DFT results

TiSiC₂ (P3m1), on the lattice of HfSiC2 | DFT (PBE) | hole effective mass m_h* harmonically averaged over directions: 0.647 m_0
ordered Cd₀.₅Zn₀.₅SnO₃ (R3), -1.6% biaxial strain in the (0001) plane | DFT (PBE) | lattice parameter along the a axis: 5.390 Å | unit-cell edge length c: 14.93 Å | crystallographic density D_x: 6.781 g/cm3 | mean nearest-neighbour distance: 2.075 Å | minimum distance from Zn to its nearest neighbors: 2.065 Å | largest Zn–ligand distance in the first coordination shell: 2.065 Å
AgPdAl₂ (Fm3̄m) | revPBE (remark: without LO-TO splitting) | top zone-centre optical mode: 239 1/cm
W₂MoSi₆ (C222) | r²SCANh | calculated band gap: 0.42 eV
C15 HfZn₂ | DFT (PBEsol) | lattice parameter along the a axis: 7.231 Å | crystallographic density D_x: 10.87 g/cm3 | mean nearest-neighbour distance: 2.704 Å | minimum distance from Zn to its nearest neighbors: 2.556 Å | largest Zn–ligand distance in the first coordination shell: 2.556 Å [experiment: a = 7.32 Å (diffraction)]
ordered Sc₀.₅In₀.₅N (R3̄m) | DFT (PBE) (remark: without LO-TO splitting) | top zone-centre optical mode: 563 1/cm
TiGeSi (Fdd2), +1.5% uniaxial strain along [010] | DFT (PBEsol) | lattice parameter along the a axis: 4.857 Å | cell length b: 8.745 Å | unit-cell edge length c: 8.350 Å | crystallographic density D_x: 5.566 g/cm3 | mean nearest-neighbour distance: 2.591 Å | minimum distance from Si to its nearest neighbors: 2.590 Å
Ag₂VF₅ (C2/c) | DFT (r2SCAN) | highest spin magnetic moment among all atomic sites: 1.860 μB
BaSrTi2O6 (Pmm2), at 9 GPa | DFT (PBEsol) | largest Ba–ligand distance in the first coordination shell: 2.783 Å | volumetric strain: -4.814 %
Fe (I4/mmm), -0.5% biaxial strain in the (001) plane | DFT (r2SCAN) | volume: 11.3 A^3/atom [experiment: unstrained Fe (Im-3m): volume 11.77 Å³/atom (300 K, diffraction)]
BC₂N (Pmm2), +3% uniaxial strain along [010] | DFT (PBE) | ε_s: 7.6
GeSi5 (I-4m2), -1.5% biaxial strain in the (001) plane | GFN1-xTB (tight binding) | frequency of the lowest Γ-point optical mode (negative values denote imaginary frequencies): 93.46 1/cm